Ga2SeS (P3m1), sheet, 2 layers; PBE+D3(BJ); cleavage energy E_cl 0.3 J/m2
AlIn5Te3Se3, sheet; MACE-MPA-0+D3(BJ) (machine-learned potential); formation energy per atom -0.3 eV per atom
barium chromium oxide BaCrO2 (P4/mmm), In at the Cr position, 1/8 substitution; GGA-PBE (remark: doubtful: the moment doesn't fit the electron count, so bands are partly filled on this k-mesh); total magnetization of the cell 2.895 μB; largest local magnetic moment (spin contribution) 3.198 μB
CuAlSi2N4 (I-4), Pb substituting for Al, 1 in 4; MACE-MPA-0 (machine-learned potential); substitutional energy 5.3 eV
CsSeO4(001) slab (I41/amd), 14.6-Å-thick slab; GGA-PBE (remark: doubtful: it includes the strain energy of another functional's geometry); surface energy per unit area 0.1 J/m2
titanium tin selenide TiSnSe4 (Pmn21), freestanding sheet, 2 layers thick; optB88-vdW; electronic DOS in a window of about ±0.2 eV centered on the Fermi energy 0.302 states/eV per atom
θ-aluminium oxide(100) slab, 17.0-Å-thick slab; DFT-LDA; surface energy per unit area 0.9 J/m2; vs measured: Al2O3 (phase not stated): mean surface energy 0.905 J/m² (face)
layered hexagonal aluminium nitride(0001) slab (P63/mmc), 6.3-Å-thick slab; GGA-PBEsol; ionization potential (IP) 5.5 eV; vs measured: AlN (P63mc): ionisation energy 9.5 eV (air-exposed epitaxial film, unchanged after sputter and anneal, synchrotron ARUPS)
D023 zirconium trialuminide; PET-MAD-S 1.6 (machine-learned potential); formation energy per atom -0.5 eV per atom; vs measured: formation enthalpy -206 kJ/mol, or -0.535 eV per atom (at 298 K, by solution calorimetry)
molybdenum(110) slab (Im-3m), 13.2-Å-thick slab; revPBE (remark: doubtful: it includes the strain energy of another functional's geometry); surface energy per unit area 2.7 J/m2; vs measured: Mo (Im-3m): mean surface energy 1.96 J/m² (solid-vapor, at the melting point)
arsenic(III) selenide, freestanding sheet; HSE06@PBE; CBM depth below vacuum 3.5 eV
magnesium nickel fluoride MgNiF4 (Cmmm); GGA-PBEsol; effective mass of electrons 2.12 m0
rock-salt MgS (Fm-3m), neutral Mg interstitial, 54-atom cell, Mg-rich; r²SCAN; E_form 5.8 eV
vanadium tantalum carbide VTaC2 (P4/mmm); GGA-PBE; lowest zone-centre optic mode frequency (negative when imaginary) 197.4 cm-1
MnP-type rhodium monogermanide(100) slab, 8.5-Å-thick slab; GGA-PBEsol; electronic DOS in a window of about ±0.2 eV centered on the Fermi energy 0.665 states/eV per atom
FeRh, (110) film, about 10 Å thick, with Zr for the outermost Fe; DFT-LDA; theoretical bandgap 0.0 eV